Calculated properties

rev-vdW-DF2 gives uranium tetraboride (UB4) (#127) a magnetic moment of 0.0 μB per atom.
SCAN gives 211 MAX phase vanadium aluminium carbide (remark: without LO-TO splitting) a highest zone-center phonon of 706 cm⁻¹.
DFT-HSE06 gives CdK3B5O10 (#14) (remark: it relaxed far from the starting structure) a lattice constant a of 7.687 Å, a lattice constant b of 19.475 Å, a lattice constant c of 8.478 Å and a cell angle β of 119.27 degrees.
Experiment gives ZnF2 (P42/mnm) a refractive index of 1.497 (rutile, single crystal). DFT-HSE06 gives rutile zinc(II) fluoride (r2SCAN-optimized structure) (remark: on the structure from r²SCAN, of the electrons alone, at long wavelengths) a refractive index of 1.52 and a birefringence of 0.0307.
optB88-vdW predicts that beryllium (Be) (#194) (remark: the same as without the splitting, since it has no polar mode) has a highest phonon at Γ with LO-TO splitting of 680 cm⁻¹.
r2SCANh gives ThCr2Si2-type Pd2BaAs2 a volume of 21 Å³ per atom.
In the lab, Cu2ZnSnSe4 (I-4) shows a band gap of 1.0 eV. TASK gives copper zinc tin selenide (Cu2ZnSnSe4) (#121) (r2SCAN-optimized structure) a theoretical least direct gap of 0.24 eV.
Measurements on BiSbO4 (C2/c) find b = 4.878 Å (single crystal, single-crystal XRD, on the paper's own axes). optB88-vdW predicts that kyawthuite (BiSbO4) (C2/c) has a lattice constant a of 12.105 Å, a lattice constant b of 4.986 Å, a lattice constant c of 5.538 Å and a cell angle β of 106.07 degrees.
In experiments on RbPb2Br5 (I4/mcm), the optical gap is 3.51 eV (tetragonal layered, powder, optical absorption spectroscopy). BLYP gives RbPb2Br5 (I4/mcm) a theoretical least direct gap of 2.99 eV.
Experiment gives TiSe2 (P-3m1) a C33 of 39 GPa (trigonal, single crystal, inelastic neutron scattering), a C44 of 14.3 GPa (trigonal, single crystal, inelastic neutron scattering) and a C66 of 39 GPa (trigonal, single crystal, inelastic neutron scattering). HSE06+D3 gives 1T-TiSe2 (P-3m1) an elastic constant C33 of 57.9 GPa, an elastic constant C44 of 26.5 GPa and an elastic constant C66 of 51.4 GPa.
MS2 gives dipotassium magnesium dicarbonate (K2Mg(CO3)2) (#166) a volume of 12 Å³ per atom.
As measured, KI (Fm-3m) has a highest zone-centre phonon of 101 cm⁻¹ (film, far-infrared transmission). DFT-r2SCAN gives rocksalt potassium iodide (remark: without LO-TO splitting) a highest zone-center phonon of 101 cm⁻¹.
Experimentally, ErFeO3 (Pnma) has a volume of 11.15 Å³/atom (diffraction). B3LYP gives erbium ferrite orthoferrite a volume of 11 Å³ per atom.
Measurements on CoSe2 (Pa-3) find a band gap of 0 eV (pyrite, a metal, no gap). AM05 predicts that cubic CoSe2 (Pa-3) has a theoretical band gap of 0.0 eV.
When Mg (P63/mmc) is measured, the shear modulus is 16.5 GPa (cast), the Young's modulus is 45 GPa (soft), the Poisson's ratio is 0.29 (>99% pure), the C11 is 59.4 GPa (hcp, single crystal, 300 K, adiabatic), the C12 is 25.61 GPa (hcp, single crystal, 300 K, adiabatic) and the C13 is 21.8 GPa (hexagonal, single crystal, 298 K). optB88-vdW gives hexagonal close-packed elemental magnesium an isotropic shear modulus of 16.7 GPa, an isotropic Young's modulus of 43.2 GPa, an isotropic Poisson's ratio of 0.293, an elastic constant C11 of 59.1 GPa, an elastic constant C12 of 26.2 GPa and an elastic constant C13 of 21.5 GPa.
revPBE+D3 predicts that aluminium tungstate (Al2W3O12) (#60) (remark: D3 may have made this false; the highest polar mode's) has a TO phonon at Γ of 1028 cm⁻¹.
Experimentally, ZnSiP2 (I-42d) has a bulk modulus of 97.5 GPa (powder). r2SCANh predicts that chalcopyrite zinc silicon diphosphide (#122) has a bulk modulus of 95 GPa.
When MnF2 (P42/mnm) is measured, the band gap is 9.0 eV (rutile). DFT-HSE06 predicts that rutile manganous fluoride has a theoretical band gap of 4.8 eV.
Experiment gives CdCr2O4 (Fd-3m) a highest zone-centre phonon of 647 cm⁻¹ (cubic spinel, single crystal, 290 K, Raman scattering). DFT (LDA) predicts that spinel cadmium dichromium tetraoxide (#227) (remark: without LO-TO splitting) has a highest zone-center phonon of 682 cm⁻¹.
r2SCAN, harmonic predicts that perovskite potassium trifluoromagnesate (#221) has a highest phonon at Γ with LO-TO splitting of 567 cm⁻¹.
r2SCAN+rVV10 gives perovskite potassium zinc trifluoride a cohesive energy of 3.93 eV per atom.
Measurements on AuI (P42/ncm) find a formation enthalpy of 0 eV/atom (298 K). HSE06, corrected for spin-orbit coupling gives AuI (P42/ncm) a formation energy of -0.1 eV per atom.
In experiments on CaAl2Si2O7(OH)2·H2O (Cmcm), the volume is 8.89 Å³/atom (296 K, diffraction). revPBE gives CaAl2Si2O7(OH)2·H2O (Cmcm) a volume of 9 Å³ per atom.
Experiment gives Ge (Fd-3m) a volume of 22.64 Å³/atom (298 K, diffraction). vdW-DF2 gives germanium-I a volume of 26 Å³ per atom.